PBE predicts that Mo3N2 (R3m) has a volume of 11.3 Å3/atom. PET-OMat-S (machine-learned potential) gives NiFeCa<sub>2</sub>O<sub>6</sub> (P4/mmm) a min. optical phonon freq. at Γ (imag. as negative) of 80.98 cm-1. EAM (force field) predicts that Pd<sub>3</sub>Fe (P4/mmm) (remark: not the ground state) has a Voigt–Reuss–Hill shear modulus of 54.06 GPa, a Hill Young's modulus E<sub>H</sub> of 147.9 GPa, a second-order elastic constant C<sub>11</sub> of 280.6 GPa, a second-order elastic constant C<sub>12</sub> of 124.3 GPa, a second-order elastic constant C<sub>13</sub> of 166.3 GPa and a second-order elastic constant C<sub>33</sub> of 209.2 GPa. PBEsol gives InPb<sub>2</sub> (I4/mmm) (at the lattice parameters of Hg<sub>2</sub>In) a DOS near E<sub>F</sub> (about ±0.2 eV) of 0.489 states/eV per atom and an average v<sub>F</sub> of 13.05 10⁵ m/s. r2SCAN gives delta-tungsten mononitride (-1.5% (0001) biaxial strain) a min. optical phonon freq. at Γ (imag. as negative) of 473.0 cm-1. rev-vdW-DF2 gives Sn<sub>2</sub>VS<sub>6</sub> (P-3m1) (P = 3 GPa) a volume of 19.7 Å3/atom. PBEsol gives Al<sub>2</sub>GaP<sub>3</sub> (I-4m2) a Voigt–Reuss–Hill shear modulus of 47.95 GPa, a Hill Young's modulus E<sub>H</sub> of 121.3 GPa, a second-order elastic constant C<sub>11</sub> of 159.7 GPa, a second-order elastic constant C<sub>12</sub> of 34.79 GPa and a second-order elastic constant C<sub>13</sub> of 64.24 GPa. r2SCAN predicts that In2LiGe (F-43m) has a ΔE<sub>f</sub> of 0.01 eV/atom. LDA predicts that Nb<sub>2</sub>Si<sub>3</sub>C<sub>5</sub> (R3m) has a volume of 11.6 Å3/atom. SevenNet-0 (machine-learned potential) predicts that lanthanum tantalate (P-4m2) has a ΔE<sub>f</sub> of -2.96 eV/atom. LDA gives Co<sub>8</sub>NbAl<sub>2</sub>W (P3m1) a DOS near E<sub>F</sub> (about ±0.4 eV) of 1.234 states/eV per atom, a spin polarisation in the vicinity of the Fermi level of -5.52 % and a maximum atom-resolved spin moment of 0.276 μ_B. When unstrained GaN (wurtzite, P63mc) is measured, the band gap is 3.4 eV (at Γ). HSE06@PBE gives wurtzite gallium nitride (+1.5% (0001) biaxial strain) a theoretical lowest direct bandgap of 2.720 eV. PBEsol gives ZrSi<sub>2</sub>O<sub>6</sub> (C222) ((001)-plane biaxial strain: +2.4%, cell clamped out of plane) an average nearest-neighbor distance of 1.677 Å, a shortest O nearest-neighbour distance of 1.641 Å and a distance from O to its farthest first-shell neighbor of 1.641 Å. When TiO2 (P42/mnm) is measured, the volume is 10.41 Å³/atom (diffraction). GFN1-xTB (tight binding) gives titanium dioxide (P3<sub>2</sub>21) a volume of 17.0 Å3/atom. PBE gives a sheet of ZrSnN2Cl2 a VBM depth below vacuum of 7.01 eV. PBEsol predicts that Fe<sub>4</sub>TaSc (P-6m2) (ISPIN = 1) has a volume of 12.5 Å3/atom. PET-OMAD-S (machine-learned potential) gives K<sub>5</sub>SCl<sub>3</sub> (P-62m) (remark: without LO-TO splitting) a highest Γ-point phonon frequency of 195 cm-1. HSE06@PBE gives Cs2FCl (R-3m) (+1.2% biaxial strain in the (0001) plane) a theoretical band gap of 6.37 eV. PBEsol gives BiAlPAs (P3m1) (on the lattice of InAlPAs) a DOS near E<sub>F</sub> (about ±0.2 eV) of 0.230 states/eV per atom and an average v<sub>F</sub> of 6.664 10⁵ m/s. rev-vdW-DF2 predicts that ReMo<sub>2</sub>TiS<sub>8</sub> (P3m1) has a maximum atom-resolved spin moment of 0.438 μ_B. PBE gives L12 Zn<sub>3</sub>Ti a DOS near E<sub>F</sub> (about ±0.2 eV) of 0.817 states/eV per atom, an average v<sub>F</sub> of 3.472 10⁵ m/s, a Voigt–Reuss–Hill shear modulus of 43.18 GPa, a Hill Young's modulus E<sub>H</sub> of 113.2 GPa, a second-order elastic constant C<sub>11</sub> of 124.7 GPa and a second-order elastic constant C<sub>12</sub> of 86.96 GPa. PBE gives CuBiO2 (P4mm) a DOS near E<sub>F</sub> (about ±0.2 eV) of 0.183 states/eV per atom and an average v<sub>F</sub> of 5.251 10⁵ m/s. r2SCAN gives Hf<sub>6</sub>BSnSi (P-6) (at the lattice parameters of Ti<sub>6</sub>BSnSi) a DOS near E<sub>F</sub> (about ±0.2 eV) of 0.505 states/eV per atom. HSE06 gives ordered AlP<sub>0.5</sub>Sb<sub>0.5</sub> (R3m) a theoretical lowest direct bandgap of 1.079 eV. AM05 predicts that bcc cesium has a DOS near E<sub>F</sub> (about ±0.2 eV) of 1.290 states/eV per atom and an average v<sub>F</sub> of 5.468 10⁵ m/s. LDA predicts that Nb<sub>2</sub>O<sub>3</sub>Se (P3m1) (+1.5% (0001) biaxial strain) has a DOS near E<sub>F</sub> (about ±0.2 eV) of 0.994 states/eV per atom. PBEsol gives a 2D slab of CdTeMoO<sub>6</sub> (uniaxial strain ε<sub>yy</sub> = -1.5%, y in-plane and ⊥ shortest lattice vector) an E<sub>strain</sub> of 0.285 meV atom⁻¹ and a σ<sub>2D</sub> (uniaxial, tensile positive) of -0.451 N/m. LDA predicts that Pd<sub>2</sub>CaGe<sub>2</sub> (I4/mmm) (P = 8 GPa) has a DOS near E<sub>F</sub> (about ±0.2 eV) of 0.531 states/eV per atom. When unstrained CdAu (bcc, ordered, Pm-3m) is measured, the C44 is 43.9 GPa (single crystal). rVV10 predicts that CdAu (Pm-3m) (at the lattice parameters of AuZn) has a second-order elastic constant C<sub>44</sub> of 96.75 GPa and a Poisson's ratio (Voigt–Reuss–Hill average) of 0.438. In experiments on unstrained Pd3P2S8 (P-3m1), the volume is 22.54 Å³/atom (diffraction). PBE+D3(BJ) gives palladium thiophosphate (P-3m1) (-3% uniaxial strain parallel to [1-100]) a volume of 22.0 Å3/atom. PBE gives corundum-type rhodium(III) oxide (+3% (0001) biaxial strain) an E<sub>strain</sub> of 18.22 meV atom⁻¹ and a mean biaxial stress (tension positive) of 8.904 GPa. LDA gives Nb2O5 (Pmm2) (-1% biaxial strain in the (010) plane) a harmonic mean of the directional hole effective masses of 1.881 mₑ.